Computed values

DFT (PBEsol) gives AlAs2In3Sb2 [Cmm2] a bulk elastic modulus of 50 GPa.
PET-OMat-S (machine-learned potential) predicts that Al3As2P [Cmc21] has a bulk elastic modulus of 71 GPa.
MACE-MPA-0 (machine-learned potential) gives Au2CsGe8Rb5 [Pmm2] a bulk elastic modulus of 18 GPa.
PET-OMAD-S (machine-learned potential) gives ordered Al0.75Ga0.25As [P-43m] a bulk elastic modulus of 66 GPa.
DFT (PBEsol) gives Br2ClIK4 [I4/mmm] a bulk elastic modulus of 18 GPa.
PET-OMAD-S (machine-learned potential) predicts that Cd2Mg4SSe2Te3 [Cm] has a bulk elastic modulus of 42 GPa.
PET-OMat-S (machine-learned potential) gives Mn3Sn2V3 [P-6m2] a bulk elastic modulus of 105 GPa.
PET-MAD-S 1.6 (machine-learned potential) gives ordered CuI0.75Br0.25 [P-43m] a bulk elastic modulus of 47 GPa.
PET-OMAD-S (machine-learned potential) gives C5SiTa6 [C2/m] a bulk elastic modulus of 270 GPa.
MACE-MPA-0+D3(BJ) (machine-learned potential) predicts that NaLiCa2H2Si2O8 [P1] has a bulk elastic modulus of 77 GPa.
PET-OMat-S (machine-learned potential) predicts that CdSb2Sn [R3m] has a bulk elastic modulus of 35 GPa.
AM05 gives ordered Cd0.5Hg0.5Te [P-4m2] a bulk elastic modulus of 39 GPa.
MACE-MPA-0 (machine-learned potential) predicts that NaLaO2 [I41/amd] has a bulk elastic modulus of 86 GPa.
SevenNet-0 (machine-learned potential) predicts that F12Mg4NaRb3 [Im-3m] has a bulk elastic modulus of 65 GPa.
PET-OMat-S+D3(BJ) (machine-learned potential) predicts that Ga8S3SeTe4 [P3m1] has a bulk elastic modulus of 30 GPa.
DFT (PBE) gives AlNi2Sb [Pmm2] a bulk elastic modulus of 118 GPa.
DFT (PBE) predicts that SnO2 (tin(IV) oxide) [P3121] has a bulk elastic modulus of 16 GPa. When SnO2 (rutile, P42/mnm) is measured, the bulk modulus is 218 GPa (K' assumed 7).
DFT (PBE) predicts that As2CdMg2 [P-4m2] has a bulk elastic modulus of 56 GPa.
rev-vdW-DF2 gives Ag (metallic silver) [Fm-3m] a bulk elastic modulus of 98 GPa. As measured, Ag (Fm-3m) has a bulk modulus of 101 GPa.
r2SCAN meta-GGA predicts that germanium-I has a bulk elastic modulus of 72 GPa. As measured, it has a bulk modulus of 75 GPa (4-coordinated).
DFT (PBE) gives Ba3Cl4F4Sr [I4mm] a bulk elastic modulus of 41 GPa.
PET-MAD-S 1.6 (machine-learned potential) gives ordered LaMg1.5Cd2.5 [Amm2] a bulk elastic modulus of 51 GPa.
PET-OMAD-S (machine-learned potential) gives CGe7 [P-43m] a bulk elastic modulus of 82 GPa.
r2SCAN meta-GGA gives InLi2O4Sc [I-4m2] a bulk elastic modulus of 114 GPa.
PET-MAD-S 1.6 (machine-learned potential) gives CIn2Te [R3m] a bulk elastic modulus of 56 GPa.
GFN1-xTB (tight binding) gives CGeSi8Sn6 [Amm2] a bulk elastic modulus of 79 GPa.
PET-OMat-S (machine-learned potential) predicts that AsBe2CaP [C2/m] has a bulk elastic modulus of 74 GPa.
DFT (PBEsol) gives AlBi2O6Sc [R3] a bulk elastic modulus of 122 GPa.
r2SCAN meta-GGA predicts that tetragonal thallium indium telluride has a bulk elastic modulus of 23 GPa. Experimentally, it has a bulk modulus of 19.4 GPa (tetragonal TlSe-type (B37), powder, high-pressure synchrotron XRD).
Stillinger-Weber (force field) gives CdHgSe8Zn6 [Cm] a bulk elastic modulus of 62 GPa.
MACE-MPA-0 (machine-learned potential) predicts that Al3CoNiRu [P3m1] has a bulk elastic modulus of 182 GPa.
DFT-LDA gives LiNaNbO6Ta [R3] a bulk elastic modulus of 135 GPa.